Within DFT-HSE06, 4H-silicon carbide [P6₃mc, no. 186] (+3% shear strain between [1-100] and [11-20]) is found to have a calculated bandgap energy of 2.92 eV. Measurements on unstrained SiC (4H polytype, P63mc) find a band gap of 3.26 eV.
InCd₂AgS₄ [Cm, no. 8] was studied in DFT-r2SCAN, where its a-axis lattice constant equals 15.15 Å, its unit-cell parameter b equals 4.133 Å, its lattice parameter c equals 7.198 Å, its ρ equals 4.765 g/cc, its average distance from each atom to its closest neighbor equals 2.489 Å and its conventional unit-cell parameter β equals 117.1 °.
Hg₃CdS₄ [P4̄3m, no. 215] (+3% biaxial strain in the (110) plane, other dimensions held) was studied in DFT-HSE06, where its calculated minimum direct band gap equals 0.627 eV.
Within mBJ, magnesium phosphide [C2/m, no. 12] is found to have a mh* (harmonic average over directions) of 0.548 m_0.